DFT results

B3LYP gives Nd$_{10}$OSe$_{14}$ (I4$_{1}$/acd) a volume per atom of 26.9 Å^3/atom. When Nd10OSe14 (I41/acd) is measured, the volume is 25.10 Å³/atom (293 K, diffraction). vdW-DF2 gives spinel Cr$_{2}$HgSe$_{4}$ a volume per atom of 25.3 Å^3/atom. PBE+D3 gives Eu$_{3}$S$_{4}$ (I-43d) a cell parameter a of 8.448 Å. As measured, it has a = 8.537 Å (Th3P4 type). optB88-vdW gives D022 Al$_{3}$V (I4/mmm) a volume per atom of 14.7 Å^3/atom. HSE06 predicts that C14 Mn$_{2}$Ta (remark: in its own antiferromagnetic order) has a magnetization M of 0.00 μB per atom. BEEF-vdW predicts that InMnCu$_{2}$ (Fm-3m) has an E$_{form}$ of 0.04 eV/atom. B3LYP gives P$_{2}$Se$_{5}$ (P2$_{1}$/c) (remark: it relaxed far from the starting structure) an E$_{form}$ of -0.06 eV/atom. HSEsol gives InHfPd$_{2}$ (Fm-3m) an E$_{form}$ of -0.87 eV/atom. B3LYP predicts that Ga$_{2}$SrS$_{4}$ (Fddd) has a computed bandgap of 4.25 eV. In experiments on it, the band gap is 4.4 eV (orthorhombic). PBE+D3 predicts that orthorhombic PtGe has a cell parameter a of 5.765 Å, a lattice parameter b of 3.706 Å and a unit-cell edge length c of 6.098 Å. As measured, it has a = 5.719, b = 3.697, c = 6.084 Å (diffraction, on the paper's own axes). HSE06 gives NaI (Fm-3m) (remark: without LO-TO splitting) a maximum zone-center phonon frequency (no LO-TO splitting) of 106 cm-1. In experiments on NaI (Fm-3m), the highest zone-centre phonon is 115 cm⁻¹ (film, far-infrared transmission). vdW-DF2 gives rhombohedral BiI$_{3}$ (R-3) a computed min. direct gap of 2.15 eV. Experiment gives it a smallest direct gap of 1.96 eV (single crystal, spectroscopic ellipsometry). CAM-B3LYP gives Ba3Zr2S7 (P42/mnm) (on the r2SCAN+rVV10 structure) a computed min. direct gap of 4.32 eV. Measurements on it find a band gap of 1.28 eV (single crystal, 295 K, photoluminescence peak). PBE+D3 gives La4FeSb2S10 (Pbcm) an E$_{form}$ of -1.51 eV/atom. revPBE+D3 predicts that sphalerite (ZnS) has a single-crystal elastic constant C33 of 103 GPa, a single-crystal elastic constant C44 of 46.0 GPa and a single-crystal elastic constant C66 of 46.0 GPa. In experiments on ZnS (F-43m), the C44 is 46.2 GPa (cubic ZnS structure). PBE predicts that AlB2-type YB$_{2}$ has an E$_{form}$ of -0.58 eV/atom.